Simulation summary

4H-silicon carbide, under biaxial strain of -2.4% in the (0001) plane
functional: PET-OMAD-S+D3(BJ) (machine-learned potential)
remark: without LO-TO splitting
top zone-centre optical mode: 949 1/cm
experiment: unstrained SiC (3-layer polytype, F-43m): highest zone-centre phonon = 795 cm⁻¹ (Raman)

Zr2NiAuIn (Cmmm)
functional: AM05
remark: doubtful: it includes the strain energy of another functional's geometry
formation energy: -0.56 eV/atom

SbNbO4 (Cmmm, #65)
functional: SevenNet-l3i5 (machine-learned potential)
cell volume per atom: 13.9 Å3/atom
experiment: SbNbO4 (Pna21): volume = 13.47 Å³/atom (diffraction)

rutile tellurium dioxide
functional: PBE
cell volume per atom: 15.4 Å3/atom
experiment: volume = 14.50 Å³/atom (diffraction)